Computed values

Ti2Ni [No. 140] was studied in LDA, where its calculated energy band gap equals 0.00 eV.

lutetium pyrogermanate [No. 12] was studied in HSE06, where its calculated energy band gap equals 5.71 eV.

Within HSE06, a (100) slab of SrCa2Zn2 [No. 139] (d_slab = 4.9 Å) is found to have a calculated energy band gap of 0.00 eV.

Within HSE06, the (100) surface of Ni2ZrGe2 [P4/nmm] (5.7 Å film) is found to have a calculated energy band gap of 0.00 eV.

Ba2ZnBi2 [No. 72] was studied in HSE06, where its calculated energy band gap equals 0.58 eV.

Within HISS, MgY2GeO6 [No. 148] is found to have a calculated energy band gap of 7.90 eV.

A (11-20) slab of Ta2V2CN3 [No. 156] (d_slab = 4.7 Å) was studied in HSE12, where its calculated energy band gap equals 0.00 eV.

Within HSE06, Ag2CdSiS2Se2 [No. 1] is found to have a calculated energy band gap of 1.74 eV.

Within HISS+SOC, a (11-20) slab of Ca2LaBiO6 [No. 148] (d_slab = 6.0 Å) is found to have a calculated energy band gap of 3.66 eV.

Ti3Ni3GeSi2 [No. 189] was studied in HSE06, where its calculated energy band gap equals 0.00 eV.

The (001) surface of ScZnIn2 [Cmcm] (9.9 Å film) was studied in HSE06, where its calculated energy band gap equals 0.00 eV.

Within HSE03, MoCoRhCu [I-4m2] is found to have a calculated energy band gap of 0.00 eV.

Within HSE06, the (100) surface of PdAu2Sn6 [C2/m] (5.0 Å film) is found to have a calculated energy band gap of 0.00 eV.

Within LDA, a (010) slab of CsPbAs [No. 160] (d_slab = 6.5 Å) is found to have a calculated energy band gap of 0.65 eV.

Within r2SCAN, a (110) slab of ordered Ba0.5Sr1.5Zn [No. 12] (d_slab = 12.8 Å) is found to have a calculated energy band gap of 0.00 eV.

LuCu2O4 [No. 88] was studied in MGGAC, where its calculated energy band gap equals 0.00 eV.

A (010) film of Ca2Ga3Al (about 9 Å thick (on the ordered crystal's own axes), with Ge for the outermost Al) was studied in HSE06, where its calculated energy band gap equals 0.00 eV.

Within r2SCAN, the (001) surface of Zr2CuSi4 [Cmcm] (5.5 Å film) is found to have a calculated energy band gap of 0.00 eV.

Within HSEsol, Ra2LaOsO6 [No. 225] (remark: not the ground state) is found to have a calculated energy band gap of 1.72 eV.

Within PBEsol, a (311) slab of face-centered cubic iridium (d_slab = 13.9 Å) is found to have a calculated energy band gap of 0.00 eV. When bulk Ir (Fm-3m) is measured, the band gap is 0 eV (a metal, no gap).

Mg3Cd2HgTe6 [No. 8] was studied in Hartree-Fock, where its calculated energy band gap equals 7.30 eV.

Within HISS+SOC, a (100) slab of ordered Rb0.2Na0.8I [No. 12] (d_slab = 13.4 Å) is found to have a calculated energy band gap of 4.32 eV.

Within HSE06, a (100) slab of LaMn2SiN [No. 63] (d_slab = 7.6 Å) (remark: not the ground state) is found to have a calculated energy band gap of 0.00 eV.

Nb2VCr [No. 65] was studied in LDA, where its calculated energy band gap equals 0.00 eV.